At the DFT-PBE level, BaSn2S5 in Pccn shows an energy of formation of -0.85 eV/atom.

At the vdW-DF3-opt2 level, pyrochlore Y2Ti2O7 shows an isotropic shear modulus of 106 GPa, an isotropic Young's modulus of 269 GPa, an isotropic Poisson's ratio of 0.271, an elastic constant C11 of 346 GPa, an elastic constant C12 of 120 GPa and an elastic constant C13 of 120 GPa. As measured, it has a C11 of 329.5 GPa (single crystal, resonant ultrasound spectroscopy).

At the revPBE level, orthorhombic CuGeO3 (remark: it relaxed far from the starting structure) shows a theoretical least direct gap of 1.07 eV. Experiment gives CuGeO3 (dehydrated dioptase type, R-3) a band gap of 3.47 eV (powder, 300 K, UV-VIS reflectance).

At the DFT-PBEsol level, CsTbCdSe3 in Cmcm shows a volume of 30.7 Å³/atom. When CsTbCdSe3 (Cmcm) is measured, the volume is 31.23 Å³/atom (153 K, diffraction).

According to HSE06+D3, Fe2BP3O12 in P6_3/m has a volume of 11.4 Å³/atom. In the lab, it shows a volume of 11.49 Å³/atom (293 K, diffraction).

At the PET-OMATPES (a learned potential that was trained on r2SCAN), at its own relaxed structure and not DFT's level, VAu2 in Cmcm (remark: in space group I4/mmm) shows an energy of formation of -0.07 eV/atom.

At the B3LYP level, half-Heusler MnPtSn in F-43m shows a net moment of 1.48 μB/atom. When it is measured, the saturation moment per atom is 1.17 μB (C1b).

According to vdW-DF3-opt2, FeGa3 in P4_2/mnm has a lattice constant a of 6.227 Å and a lattice constant c of 6.534 Å. Experiment gives it a = 6.265, c = 6.559 Å (295 K, X-ray powder diffraction).

At the revPBE level, B20 FeGe shows a volume of 12.9 Å³/atom. Experimentally, FeGe (P213) has a volume of 12.89 Å³/atom (diffraction).

At the DFT-r2SCAN level, AlB2-type VB2 shows a bulk modulus of 297 GPa. In experiments on it, the bulk modulus is 286 GPa.

According to r2SCANh, perovskite NdScO3 (remark: 4f levels left out) has a theoretical band gap of 5.88 eV. Measurements on NdScO3 (Pnma) find a band gap of 5.52 eV (film, ellipsometry).

According to vdW-DF-cx, ZnSc2S4 in Fd-3m has a volume of 20.2 Å³/atom.